First-principles data

When La$_4$TeS$_3$O$_4$ in Cm (-0.5% (100) biaxial strain) is calculated with r²SCAN, the calculated band gap is 1.04 eV.
When GaAlN2 in P3m1 (-1% biaxial strain in the (0001) plane) is calculated with HSE, the calculated band gap is 4.19 eV.
When CdI2-type stannic selenide (-3% axial strain in the [1$\bar{1}$00] direction) is calculated with HSE06@PBE, the calculated band gap is 0.77 eV. When unstrained SnSe2 (P-3m1) is measured, the band gap is 1.2 eV (300 K, optical absorption).
When CuAu-I ordered In$_{0.5}$Ga$_{0.5}$As in P$\bar{4}$m2 is calculated with r²SCAN, the calculated band gap is 0.29 eV. In the lab, In0.5Ga0.5As (alloy) shows a band gap of 0.8 eV (polycrystal, 100 K, direct, n = 5e16 to 2.5e18 cm-3, photoconductivity).
When Al$_2$Rh in Fm$\bar{3}$m is calculated with MS2, the calculated band gap is 0.00 eV.
We ran HSE06@PBE on Al4N3P in Pm (+0.5% biaxial strain in the (001) plane) and found that its calculated band gap is 1.40 eV.
When Si (elemental silicon) in C2/m is calculated with r2SCANh, the calculated band gap is 0.83 eV. Experimentally, Si (phase not stated) has a band gap of 1.12 eV (indirect, intrinsic).
When ordered LiTa$_{0.5}$Nb$_{0.5}$O$_3$ in Fm$\bar{3}$m is calculated with GGA-PBE, the calculated band gap is 1.97 eV.
When ordered Hg$_{0.25}$Mg$_{0.75}$S$_{0.5}$Se$_{0.5}$ in P3m1 is calculated with r2SCAN+D3(BJ), the calculated band gap is 1.69 eV.
When PdCs$_2$C$_2$ in P$\bar{3}$m1 (at 1 gigapascals) is calculated with HSE06@PBE, the calculated band gap is 2.76 eV.
We ran TPSS on IrRu in P$\bar{6}$m2 and found that its calculated band gap is 0.00 eV.
We ran HSE06@PBE on Ta$_2$O$_5$ (ditantalum pentoxide) in I4/mmm (at 10 gigapascals) and found that its calculated band gap is 3.69 eV. In experiments on Ta2O5 (phase not stated) at ambient pressure, the band gap is 3.9 eV.